First-principles data

We ran MEAM (force field) on Cu3Co5 (#42) (-1.5% biaxial strain in the (010) plane, other dimensions held) and found that its energy relative to the unstrained cell is 7.741 meV/atom and its mean in-plane stress, positive in tension is -7.489 GPa.
We ran PBE on CuNiMn2Sb2 (#160) and found that its density of states within about 0.2 eV of the Fermi level is 0.330 states/eV per atom, its spin polarisation near the Fermi level is 8.93 % and its largest spin moment on one atom is 4.543 μB.
When Ga3Ag2 (#164) (on the lattice of Ni2Ga3) is calculated with PBE, the mean distance to the nearest neighbour is 2.388 Å and the mean distance from the Ag site to its 11 nearest neighbours is 2.593 Å.
When Sn4Si3C (#156) is calculated with SevenNet-l3i5 (machine-learned potential), the lowest optical phonon at the zone centre (negative if imaginary) is 45.03 cm⁻¹.
We ran PBEsol on ZnMgO2 (#160) (+1.6% biaxial strain in the (0001) plane) and found that its volume is 12.1 Å³ per atom.
We ran PBEsol on Cu2Ir (#139) and found that its lowest optical phonon at the zone centre (negative if imaginary) is 129.8 cm⁻¹.
We ran PBE on Li2BiVO6 (R3) (on the lattice of Li2BiNbO6) and found that its mean electron effective mass is 1.21 electron masses.
We ran PET-MAD-S 1.6 (machine-learned potential) on HfSiC2 (R3m) and found that its lowest optical phonon at the zone centre (negative if imaginary) is 145.3 cm⁻¹.
When B20 MnSi (P213) is calculated with r²SCAN, the net magnetic moment is 0.98 μB per atom. In the lab, it shows a saturation moment per atom of 0.2 μB (below Curie temperature).
When GeSiO4 (#65) (+2% biaxial strain in the (001) plane) is calculated with PBEsol (remark: without LO-TO splitting), the highest zone-center phonon frequency is 835 cm⁻¹.
When Si2GeSn (#156) (-1.2% biaxial strain in the (10-10) plane) is calculated with PBEsol, the density of states within about 0.2 eV of the Fermi level is 0.041 states/eV per atom.
When HfGePbO6 (#3) is calculated with PBEsol, the formation energy is -1.81 eV per atom.
We ran HSE06@PBE on a 2D sheet of GaS (+0.75% uniaxial strain in its plane, at right angles to a shortest lattice vector) and found that its ionization potential is 6.78 eV.
When Ag4PbSb2 (#166) (on the lattice of NaAg4Sb2) is calculated with vdW-DF-C09, the density of states within about 0.2 eV of the Fermi level is 0.230 states/eV per atom.
When NaLiH2 (P4/mmm) (-1% biaxial strain in the (001) plane) is calculated with HSEsol, the computed smallest direct gap is 4.913 eV.
When Mg2Pb (Fm-3m) (+1% uniaxial strain along [110]) is calculated with PBEsol, the volume is 26.7 Å³ per atom. In the lab, unstrained Mg2Pb (Fm-3m) shows a volume of 26.38 Å³/atom (293 K, diffraction).
When SnPbCa2O6 (#123) is calculated with MACE-MPA-0 (machine-learned potential), the volume is 14.4 Å³ per atom.
When Mg6ZnO7 (R-3m) (+1% uniaxial strain along [11-20]) is calculated with MACE-MPA-0 (machine-learned potential), the volume is 9.8 Å³ per atom.
When 4H-SiC (P63mc) is calculated with PBEsol, the lowest optical phonon at the zone centre (negative if imaginary) is 188.8 cm⁻¹ and the mean electronic relative permittivity is 7.154. As measured, it has an electronic permittivity of 6.56 (4H, in the basal plane).
When TiVO4 (P21/c) (+1% biaxial strain in the (001) plane) is calculated with r²SCAN, the largest spin moment on one atom is 0.986 μB.
We ran LDA on SnPb4Se5 (#139) and found that its formation energy is -0.51 eV per atom.
When anatase-type ZrO2 (I41/amd) (-1.5% uniaxial strain along [001]) is calculated with PBEsol (remark: without LO-TO splitting), the highest zone-center phonon frequency is 612 cm⁻¹. In experiments on unstrained ZrO2 (monoclinic, P21/c), the highest zone-centre phonon is 753 cm⁻¹ (powder, Raman spectroscopy).
When GaInSe2 (#186) is calculated with rVV10, the shear modulus (Hill average) is 14.62 GPa, the Young's modulus (Hill average) is 37.56 GPa, the elastic constant C11 is 67.84 GPa, the elastic constant C12 is 20.67 GPa, the elastic constant C13 is 13.40 GPa and the elastic constant C33 is 40.79 GPa.
When GaKF4 (#119) is calculated with PBE (remark: without LO-TO splitting), the highest zone-center phonon frequency is 590 cm⁻¹.
When KNbO3 (P4mm) (-1.5% uniaxial strain along [110]) is calculated with LDA, the computed band gap is 1.55 eV.
We ran PBEsol on La2FeAlO6 (Fm-3m) (at 3 GPa) (remark: doubtful: the cells may be in different spin or electronic states, so their differences needn't come from the stated change) and found that its volume is 10.9 Å³ per atom.
We ran PBEsol on willemite-II Si3N4 (#220) (-0.75% uniaxial strain along [111]) (remark: doubtful: the k-points may have missed a band edge, or a crossing of bands) and found that its mean electron effective mass is 0.58 electron masses. When Si3N4 (amorphous) is measured, the electron mass is 0.5 m_e (film, approximate value).
When ZrTi3O8 (P-4m2) (-2.4% biaxial strain in the (001) plane) is calculated with LDA, the computed smallest direct gap is 2.271 eV.
When Al2In3AsSb4 (#160) is calculated with PBEsol, the formation energy is -0.09 eV per atom.
We ran LDA on B3 AlP and found that its volume is 20.2 Å³ per atom.
When Zr2Ti3 (R-3m) is calculated with EAM (force field), the volume is 19.7 Å³ per atom.
When Mg6Sb3As (#166) (at 1 GPa) is calculated with PBEsol, the computed band gap is 0.15 eV.